DFT results

At the r²SCAN level, Ta7W [Cmmm, #65] (+2% axial strain in the [100] direction) shows a volume per atom of 17.9 Å^3/atom.
At the GGA-PBEsol level, CaSi2O5 [Cmcm, #63] shows a volumetric mass density of 2.875 g cm⁻³, a mean nearest-neighbour distance of 1.721 Å, a unit-cell edge length a of 7.884 Å, a lattice parameter b of 13.95 Å, a cell parameter along the c axis of 3.703 Å and an average of the 3 shortest interatomic distances from the Si site of 1.651 Å.
According to SevenNet-l3i5 (machine-learned potential), PtZn [Pmmn] has a Hill shear modulus of 29.72 GPa, a modulus of elasticity (Hill average) of 83.11 GPa, a ν_VRH of 0.398, a polycrystalline P-wave velocity of 3.501 km/s, a transverse sound velocity vt of the polycrystalline aggregate of 1.439 km/s and a Debye temperature (elastic) of 196.3 K.
According to BEEF-vdW, Au2SnBi [P3m1, #156] has a volume per atom of 26.2 Å^3/atom.
According to DFT-LDA, CO2 phase I has a volume per atom of 12.2 Å^3/atom. Experimentally, CO2 (Pa-3) has a volume of 14.82 Å³/atom (150 K, diffraction).
According to DFT-LDA, PdIrSi2 [P4mm] has a DOS within ~0.2 eV of EF of 0.357 states/eV per atom and an average vF of 5.375 10⁵ m/s.
At the r²SCAN level, NbMoTi2O8 [C222, #21] ((001) biaxial strain, ε = -1.5%) shows a unit-cell edge length a of 5.411 Å, a lattice parameter b of 9.645 Å, a cell parameter along the c axis of 5.597 Å, a volumetric mass density of 4.691 g cm⁻³, a mean nearest-neighbour distance of 1.966 Å and a shortest Nb–X distance (X in the first shell) of 1.951 Å.
According to r²SCAN, TaCoNi2 [P4/mmm, #123] has a bulk modulus K of 252 GPa.
At the r²SCAN level, Mo2Co3Al [P63/mmc, #194] shows an E_f of -0.04 eV per atom.
According to GGA-PBEsol, ordered Cs0.5Na0.5CdSb [P-3m1, #164] (+3% axial strain in the [1-100] direction) has a calculated VBM–CBM gap of 0.00 eV.
According to r²SCAN, Sc4RhCo3 [P4/mmm, #123] has a unit-cell edge length a of 3.138 Å, a cell parameter along the c axis of 12.50 Å, a volumetric mass density of 6.198 g cm⁻³ and a mean nearest-neighbour distance of 2.706 Å.
According to HSE, ZnGeF6 [P-31c, #163] has a calculated VBM–CBM gap of 6.98 eV.
At the optB86b-vdW level, BiSbO2Se [Cmmm] (remark: doubtful: it includes the strain energy of another functional's geometry) shows an E_f of -1.09 eV per atom.
According to PET-OMat-S (machine-learned potential), ordered CdPbS0.5SeTe0.5 [Amm2, #38] has a volume per atom of 33.4 Å^3/atom.
According to AM05, RuRh2Al3 [P4/mmm, #123] (remark: doubtful) has a DOS within ~0.2 eV of EF of 0.290 states/eV per atom.
At the GGA-PBEsol level, Sb3As5O14 [P-1] shows a volumetric mass density of 5.323 g cm⁻³, a mean nearest-neighbour distance of 1.874 Å, a unit-cell edge length a of 6.555 Å, a lattice parameter b of 7.079 Å, a cell parameter along the c axis of 7.194 Å and an average distance from the As site to the atoms in its nearest-neighbour shell of 2.265 Å.
According to PET-MAD-S 1.6 (machine-learned potential), TiPtSi2 [Pmmm] (remark: doubtful: it relaxed to a cell whose proportions differ from the given one's by over 8%; without LO-TO splitting) has a highest phonon wavenumber at q = 0 (without LO–TO splitting) of 333 cm^-1.
According to GGA-PBEsol, Co2NiCu [P21/m] has a unit-cell edge length a of 4.290 Å, a lattice parameter b of 2.457 Å, a cell parameter along the c axis of 8.174 Å, a volumetric mass density of 9.398 g cm⁻³, a mean nearest-neighbour distance of 2.431 Å and a β (conventional cell) of 99.91 degrees.
According to HSE, Cs2MnBr4 [I4/mmm, #139] (remark: not the ground state) has a C33 of 27.83 GPa, a C44 of 4.12 GPa, a maximum spin magnetic moment on a single atom of 4.686 Bohr magnetons, a ν_VRH of 0.302, a polycrystalline P-wave velocity of 2.479 km/s and a transverse sound velocity vt of the polycrystalline aggregate of 1.319 km/s.
According to GGA-PBEsol, La3Al15Hf5O37 [Cc, #9] (remark: doubtful: the cell isn't fully relaxed) has a volume per atom of 11.0 Å^3/atom.
At the B3LYP level, akimotoite (MgSiO3) [R-3, #148] shows a calculated smallest direct gap of 8.728 eV and a 50th-percentile optical transition energy of 15.96 eV. As measured, MgSiO3 (enstatite, Pbca) has a band gap of 8.8 eV (300 K, normal-incidence specular reflectance).
At the HSE level, Li2Al2SeTe3 [C2] shows a calculated VBM–CBM gap of 3.17 eV.
At the GW (G₀W₀@HSE06) level, Ga3AlPAs3 [Pmm2] (on the lattice of Ga3AlPSb3) shows a calculated smallest direct gap of 0.696 eV.
According to GGA-PBEsol, rhombohedral Lu6MoO12 has a volume per atom of 12.6 Å^3/atom.